Q: What does GGA-PBEsol give for CdZnTi2O6 (R3) (-0.5% biaxial strain in the (0001) plane)?
A: The out-of-plane strain ε⊥ for the (0001) orientation is 0.484 %.

Task: estimate the RPBE result for Ta2O5 (tantalum(V) oxide) (Cmmm, no. 65) ([001] axis strained uniaxially by +1.5%).
Answer: total energy per atom referenced to zero strain 6.186 meV atom⁻¹ and uniaxial normal stress (compression negative) 9.279 GPa

When Li (Im-3m) is measured, the volume is 21.61 Å³/atom (293 K, diffraction).
Q: What does PET-OMAD-S (machine-learned potential) give for body-centered cubic metallic lithium?
A: The atomic volume is 20.2 Å³/atom.

Task: estimate the GGA-PBEsol result for a 2D sheet of HfNbTe4.
Answer: WF 4.56 eV

Q: What does PET-OMAD-S (machine-learned potential) give for I4Li2Mg (P-42m, no. 111) (remark: without LO-TO splitting)?
A: The top zone-centre optical mode is 305 cm-1.

Q: What does WC give for Ru4Ge3Si (R3) (remark: doubtful: the gap is so narrow that the bands may be crossed or inverted)?
A: The calculated band gap is 0.14 eV.

Q: What does SevenNet-l3i5 (machine-learned potential) give for KYIrO4 (I4mm)?
A: The atomic volume is 13.6 Å³/atom.

As measured, SiC (phase not stated) has a bulk modulus of 214 GPa (ceramic, armour-grade tile, density 3.155 g/cm3, ultrasonic).
Task: estimate the GGA-PBEsol result for SiC (silicon carbide) (P-6m2, no. 187).
Answer: bulk modulus B 200 GPa

Q: What does r2SCAN+D3(BJ) give for ordered Cs0.5Rb0.5F (P4/mmm, no. 123) (remark: doubtful)?
A: The direction-averaged hole mass mh (harmonic mean) is 1.712 m_0.

Q: What does vdW-DF-cx give for O2PbSeTi (P4/mmm, no. 123)?
A: The ΔEf is -1.80 eV atom⁻¹.

Q: What does mBJ give for ordered Na0.75Li0.25S (P-3m1, no. 164) (+2.4% biaxial (0001) strain at constant perpendicular cell length)?
A: The calculated minimum vertical band gap is 2.670 eV.

Q: What does r²SCAN give for TaAl2 (P6222)?
A: The atomic volume is 16.6 Å³/atom.

Q: What does r²SCAN give for N2WZr (P-6, no. 174) (ε_biax = -1% in the (0001) plane)?
A: The out-of-plane strain ε⊥ for the (0001) orientation is 0.530 %.

Q: What does PBEsol+D3(BJ) give for Cu5In3O4 (C2/m, no. 12)?
A: The calculated band gap is 0.00 eV.

Task: estimate the DFT-LDA result for Ag2AuCu3Sn2 (Pm, no. 6) (ε_biax = +1% in the (001) plane).
Answer: cell length a 5.001 Å, lattice parameter b 4.502 Å, c 5.602 Å, D_calc 11.07 g/cm^3, average nearest-neighbor distance ⟨dNN⟩ 2.719 Å and shortest Cu nearest-neighbour distance 2.672 Å

Q: What does PET-OMat-S (machine-learned potential) give for CN2Ta6 (C2/m, no. 12) (+2.4% biaxial (001) strain at constant perpendicular cell length)?
A: The total energy per atom referenced to zero strain is 25.11 meV atom⁻¹ and the mean biaxial stress (tension positive) is 11.52 GPa.